When LiLa3Mn2O9 (space group #165) is calculated with r²SCAN+U, the net magnetization is 0.00 μB per atom.
When Rb2Pt3Se4 (space group #69) is calculated with HSE06, the calculated band gap is 2.03 eV.
We ran r²SCAN+U on MnSn2F6 (space group P42/m) and found that its maximum atomic magnetic moment μ_max is 4.28 μ_B, its magnetization is 0.00 T and its FM stabilisation energy against the most favourable competing order is -1 meV per magnetic atom.
We ran a study of an altermagnet's splitting in HSE06 (with r²SCAN+U's k-mesh correction) on KMnVF6 (space group Imma) and found that its average altermagnetic spin splitting (HSE06) is 0.064 eV.
When Li3Ni2In3O8 (space group F222) is calculated with r²SCAN+U, the calculated direct band gap is 2.35 eV.
When Cu2SiS3 (space group #36) is calculated with r²SCAN, the V/N is 17.4 Å3/atom.
When BaAlBO4 (space group #14) is calculated with G0W0 with spin-orbit coupling, the calculated band gap is 7.46 eV.
When CoMn(SeO3)2 (space group #14) (transition: Néel) is calculated with r²SCAN+U fit to orders, Monte Carlo, the T_N (fit to magnetic configurations) is 36 K.
When Li6SmRh (space group #99) is calculated with PBEsol, the Hubbard-I f-to-conduction-band excitation energy is 5.1 eV.
We ran r²SCAN+rVV10 on titanium dioxide(B) and found that its V/N is 11.8 Å3/atom. Experiment gives TiO2 (P42/mnm) a volume of 10.39 Å³/atom (diffraction).
We ran r²SCAN+rVV10 on Hg4OF2 (space group #9) and found that its calculated direct band gap is 1.84 eV.
When AgF2 (space group I4/mcm) is calculated with r²SCAN, the V/N is 13.8 Å3/atom. Experiment gives AgF2 (Pbca) a volume of 13.59 Å³/atom (diffraction).
We ran r²SCANh on SrBe3O4 (space group #190) and found that its calculated band gap is 5.48 eV.
We ran PBE on Na2PdH4 (space group #139) and found that its compression modulus is 22 GPa.
We ran r²SCAN+rVV10 on Cs2TcBr6 (space group #225) and found that its maximum atomic magnetic moment μ_max is 2.21 μ_B, its magnetization is 0.00 T and its FM stabilisation energy against the most favourable competing order is -8 meV per magnetic atom.
When YMnI (space group P-3m1) is calculated with r²SCAN+rVV10, the maximum atomic magnetic moment μ_max is 3.17 μ_B, the magnetization is 0.00 T, the magnitude of the spin polarisation P at the Fermi energy is 0.0 % and the FM stabilisation energy against the most favourable competing order is -463 meV per magnetic atom.